Calculated properties

Task: estimate the r2SCAN result for Er5S7 (C2/m).
Answer: formation energy -2.39 eV per atom

Task: estimate the r2SCAN result for Hf2Sr3O7 (Cmc2_1).
Answer: formation energy -3.53 eV per atom

Q: What does r2SCAN give for Y2CaGe4O12 (Cmme)?
A: The formation energy is -2.60 eV per atom.

Measurements on ZnY (Pm-3m) find a formation enthalpy of -89.7 kJ/mol (give or take 0.023, extrapolated from higher temperatures, at 298 K, from the vapour pressure of zinc).
Task: estimate the r2SCAN result for B2 ZnY (Pm-3m).
Answer: formation energy -0.39 eV per atom

Task: estimate the r2SCAN+U result for TiMnBa4O8 (Cmmm).
Answer: formation energy -2.97 eV per atom

Task: estimate the r2SCAN result for Sr8O9 (Immm) (non-spin-polarized).
Answer: formation energy -2.77 eV per atom

Q: What does r2SCAN give for Sc3TaN4 (Cmmm)?
A: The formation energy is -2.00 eV per atom.

Task: estimate the r2SCAN result for Al5V4 (Fmmm).
Answer: formation energy -0.25 eV per atom

Task: estimate the r2SCAN+rVV10 result for LaNbP2O12S (Cc).
Answer: formation energy -2.54 eV per atom

Q: What does r2SCAN give for Hf3Sc2BN4 (C2/m)?
A: The formation energy is -1.80 eV per atom.

Task: estimate the r2SCAN result for Y4Si3 (I-43d).
Answer: formation energy -0.83 eV per atom

Q: What does r2SCAN give for Zn3AgCa2 (Cm)?
A: The formation energy is -0.31 eV per atom.

Task: estimate the r2SCAN result for Ga3IrHo2 (Cm).
Answer: formation energy -0.84 eV per atom

Task: estimate the vdW-DF-cx result for Sc2GeTe4 (C2/m).
Answer: formation energy -0.88 eV per atom

Q: What does r2SCAN give for MnZnCa3O6 (R-3c)?
A: The formation energy is -2.68 eV per atom.

Q: What does PBEsol give for La2NiSb2 (P63/mmc)?
A: The formation energy is -1.02 eV per atom.

Task: estimate the HSE06+D3 result for Cs2CdTe2 (Ibam).
Answer: formation energy -1.03 eV per atom

Task: estimate the r2SCAN result for Pd3S4 (Fd-3m).
Answer: formation energy -0.33 eV per atom

Q: What does r2SCAN+rVV10 give for CrTiC2 (R-3m)?
A: The formation energy is -0.46 eV per atom.

Task: estimate the r2SCAN result for Al2Nb4C (Fd-3m).
Answer: formation energy -0.43 eV per atom

When SiS2 (Ibam) is measured, the formation enthalpy is -250 kJ/mol (298 K, thermochemical tables).
Task: estimate the vdW-DF-cx result for SiS2 (P63mc).
Answer: formation energy -0.65 eV per atom

Q: What does r2SCAN+rVV10 give for SnPdLa (Pnma)?
A: The formation energy is -0.99 eV per atom.

Task: estimate the r2SCAN result for CoFe4SiB2 (I4/mcm).
Answer: formation energy -0.23 eV per atom

Q: What does r2SCAN give for Cu4Nd3Ge4 (Immm)?
A: The formation energy is -0.66 eV per atom.

Q: What does r2SCAN+rVV10 give for cubic sodium selenoantimonate?
A: The formation energy is -0.88 eV per atom.

Q: What does r2SCAN give for Ba8Sr8Ca7ZnMo8O48 (F-43m)?
A: The formation energy is -2.87 eV per atom.

Task: estimate the r2SCAN result for Ga2CaH2 (P-3m1).
Answer: formation energy -0.44 eV per atom

Task: estimate the r2SCAN+rVV10 result for AuLa4Cl3 (R-3m).
Answer: formation energy -1.61 eV per atom

Q: What does r2SCAN+rVV10 give for Al2CaSe4 (Cccm)?
A: The formation energy is -1.40 eV per atom.

Task: estimate the r2SCAN+rVV10 result for RuNi2La4 (I-42d).
Answer: formation energy -0.23 eV per atom

Task: estimate the r2SCAN result for Cr47MoC48 (P-62m).
Answer: formation energy 0.09 eV per atom

Task: estimate the r2SCAN result for Ta3ScO9 (C2/c).
Answer: formation energy -3.06 eV per atom